Calculated properties

With SevenNet-l3i5 (machine-learned potential), we obtain for chalcopyrite magnesium silicon arsenide a volume per atom of 24.1 Å³ per atom. With r2SCAN+rVV10, we obtain for GeBiGa3Te7 [P3m1] (+1.5% biaxial strain in the (0001) plane) a volume per atom of 29.1 Å³ per atom. Calculations on CeRhIn$_{5}$ [P4/mmm] (biaxial ε$_{∥}$ = -1.2%, (001) plane) with MACE-MPA-0 (machine-learned potential) yield a volume per atom of 23.6 Å³ per atom. With rVV10, we obtain for zinc-blende cadmium selenide [F$\bar{4}$3m] ([110] axis strained uniaxially by +1%) a volume per atom of 30.2 Å³ per atom. As measured, unstrained CdSe (P63mc) has a volume of 28.05 Å³/atom (diffraction).